First-principles data

With PBEsol, we obtain for Ru$_2$CoNi$_2$Al$_3$ [R3m] a cell length a of 4.094 Å, a c of 20.15 Å, a calculated density of 7.827 g/cc, a mean NN distance of 2.490 Å and an average distance d$_{avg}$ from Ru to the 8 nearest atoms of 2.511 Å.
With r2SCAN, we obtain for MnP-type rhodium monosilicide a calculated density of 7.953 g/cc, a mean NN distance of 2.410 Å, a cell length a of 5.545 Å, a b lattice parameter of 3.091 Å, a c of 6.384 Å and an average distance d$_{avg}$ from Rh to the 6 nearest atoms of 2.455 Å. In experiments on RhSi (Pnma), the density is 8.071 g/cm³ (MnP type, X-ray density) and a = 5.552, b = 3.064, c = 6.374 Å (single crystal, single-crystal X-ray diffraction, on the paper's own axes).
With SCAN+rVV10, we obtain for Y$_2$Pt$_4$PbGe [P-3m1] (1 + 1 superlattice) a D(E) averaged from about 0.4 eV below to about 0.4 eV above E$_F$ of 0.429 states/eV per atom.
With LDA+U, we obtain for NdHg [Pm-3m] (remark: doubtful: the run may have ended in a false, metastable or unconverged electronic or spin state) a D(E) averaged from about 0.4 eV below to about 0.4 eV above E$_F$ of 0.732 states/eV per atom, a spin polarisation of the electronic states near the Fermi level of 14.15 % and a max. atomic spin moment m$_s$ of 3.847 μ_B.